- K3AgO2 [Ibam, #72]: r2SCAN volume 20 Å³/atom; vs observed: K3AgO2 (P212121): volume 21.24 Å³/atom (diffraction)
- Ir2ZnAl [I4/mmm, #139]: PBEsol volume 13 Å³/atom
- Ti2InO [P6_3/mmc, #194]: HSE06 volume 14 Å³/atom
- Pt7Sb [Fm-3m, #225]: PET-OMat-S (machine-learned potential) volume 16 Å³/atom
- MgPtSi [P4/nmm, #129]: AM05 volume 17 Å³/atom
- Ba2MgAgAu4Zn4 [C2/m, #12]: HSE06 volume 23 Å³/atom
- LiRhIn2 [Fm-3m, #225]: PBEsol volume 17 Å³/atom
- wolframite-type InVO4 [P2/c, #13], biaxially strained by +1.5% in the (001) plane: BEEF-vdW volume 12 Å³/atom; vs observed: unstrained InVO4 (Cmcm): volume 13.53 Å³/atom (diffraction)
- NbRu2Ge [Fm-3m]: r2SCAN+SOC volume 15 Å³/atom
- SiGe [R-3m, #166], biaxially strained by +0.75% in the (0001) plane: Tersoff (force field) volume 22 Å³/atom
- Zr4Ta4Si3Ge [I4mm, #107]: PET-OMat-S (machine-learned potential) volume 18 Å³/atom
- Ca3Sc4O9 [R-3, #148]: PBEsol volume 13 Å³/atom
- Hg6ZnS2Se5 [R3m]: PBEsol volume 27 Å³/atom
- BaP2O6 [P-31m]: r2SCAN+D4 volume 12 Å³/atom; vs observed: BaP2O6 (P212121): volume 14.08 Å³/atom (diffraction)
- ZrTi2O6 [Cm, #8], pressurized to 5 GPa: CHGNet 0.3.0 (machine-learned potential) volume 12 Å³/atom
- ScAuTe2 [R3m, #160]: r2SCAN volume 29 Å³/atom
- SbGa3NAs3 [Pm, #6]: OFR2 volume 21 Å³/atom
- black P [Cmce], -1.5% uniaxial strain along [100]: r2SCAN+D3(BJ) volume 19 Å³/atom; vs observed: unstrained P (Cmce): volume 19.03 Å³/atom (293 K, diffraction)
- Ba2BiNbO6 [R-3, #148], biaxially strained by -1% in the (0001) plane: r2SCAN+D3(BJ)-ATM volume 16 Å³/atom
- PtAg2Cu [Cmmm, #65]: HISS volume 16 Å³/atom
- KHS [I4/m, #87]: LDA volume 18 Å³/atom
- Ba2Au3Ge [Pmm2]: r2SCAN volume 28 Å³/atom
- TiVSi [P4/nmm, #129], ε_[100] = +1%, uniaxial: N12 volume 14 Å³/atom
- MoZn3 [P4/mmm, #123]: r2SCAN+SOC volume 14 Å³/atom